Crystal & Symmetry & Case & Theory & Remark & Result & measured \\
\hline
B1 lead monosulfide & - & - & DFT (PBEsol) & - & volume 25.6 Å³ per atom & volume = 26.15 Å³/atom (diffraction) \\
tetragonal strontium orthogermanate & I4/mmm, #139 & +1% biaxial strain in the (001) plane & PET-MAD-S 1.6 (machine-learned potential) & - & mean lattice thermal conductivity at 300 K 8.127 W/(m K); lattice thermal conductivity across the c axis at 300 K 8.586 W/(m K); lattice thermal conductivity along the c axis at 300 K 7.208 W/(m K); mean lattice thermal conductivity at 300 K with a single isotope of each element 8.171 W/(m K) & - \\
Sr6Mg3ZnCu2 & Cmmm & - & DFT (PBEsol) & - & volume 30.3 Å³ per atom & - \\
tetragonal magnesium boronitride & P4/mmm, #123 & - & PET-MAD-S 1.6 (machine-learned potential) & - & bulk modulus 118 GPa & - \\
Cu2CdSnSSe3 & Cm & - & PBE0+SOC & - & calculated band gap 1.42 eV & - \\
chalcopyrite copper indium disulfide & - & -3% biaxial strain in the (100) plane & WC & - & volume 20.4 Å³ per atom & unstrained CuInS2 (I-42d): volume = 21.04 Å³/atom (diffraction) \\
tetragonal Mg2Rh & I4/mcm, #140 & - & r2SCAN meta-GGA & - & density of states within about 0.2 eV of the Fermi level 0.332 states/eV per atom; Drude plasma energy (mean over directions) 5.875 eV; Drude plasma energy (in the basal plane) 6.375 eV; Drude plasma energy (along c) 4.719 eV; resistivity times mean free path, ρλ (mean over directions) 12.02 10⁻¹⁶ Ω m²; resistivity times mean free path, ρλ (in the basal plane) 10.29 10⁻¹⁶ Ω m² & - \\
trigonal GaSiO3 & P-31m, #162 & - & DD-RSH-CAM & - & calculated smallest direct gap 7.131 eV & - \\
half-Heusler HfPtGe & - & - & DFT (PBEsol) & - & calculated smallest direct gap 1.319 eV & - \\
monoclinic Cu4SnPbTe6 & Cm, #8 & - & DFT-LDA & - & density of states within about 0.4 eV of the Fermi level 0.337 states/eV per atom & - \\
tetragonal SrCaAuSb & I-4m2, #119 & - & PET-OMAD-S (machine-learned potential) & - & highest zone-centre vibration of the computed cell 186.8 cm⁻¹; energy of mixing from Sr2AuSb and Ca2AuSb in the Fm-3m structure 11.80 meV/atom & - \\
tetragonal Al4GeSb2Te & I-42m, #121 & - & HISS+SOC & - & bulk modulus 59 GPa & - \\
trigonal In3Al3P2Sb4 & P3m1, #156 & at 3 GPa & HISS & - & calculated band gap 0.58 eV & - \\
tetragonal Mn3FeNi2 & P4/mmm, #123 & +1.5% biaxial strain in the (110) plane & MEAM (force field) & - & volume 12.0 Å³ per atom & - \\
orthorhombic InB4Sb5 & Imm2, #44 & - & PET-OMAD-S (machine-learned potential) & without LO-TO splitting & top optical phonon 601 cm⁻¹ & - \\
rhombohedral cesium hexafluoroaurate(V) & R-3m, #166 & -0.5% biaxial strain in the (0001) plane & r2SCAN meta-GGA & - & calculated smallest direct gap 2.906 eV & - \\